Calculated properties

GeBr$_2$F$_2$ (space group C2/c) by r2SCAN+rVV10 -> modulus of elasticity in shear 5 GPa, Young's modulus E 13 GPa
NaCl-type PrN by r2SCAN -> atomic volume 18 Å^3/atom; vs experiment: volume 17.07 Å³/atom (diffraction)
Lu$_2$Te$_3$ (space group Fddd) by r2SCAN+rVV10 -> volumetric mass density 7.49 g/cc, E$_{hull}$ (compound itself excluded from the hull) -132 meV/atom, E$_{coh}$ 4.89 eV/atom; vs experiment: density 7.8 g/cm³ (orthorhombic, 298 K)
wurtzite SiC, point defect Sc$_{Si}$ by the study of a defect (r2SCAN, against HSE06's band edges, with one trapped carrier's self-interaction removed) -> E$_f$(defect) at E$_F$ = (E$_V$ + E$_C$)/2 for the most favorable chemical potentials 2.43 eV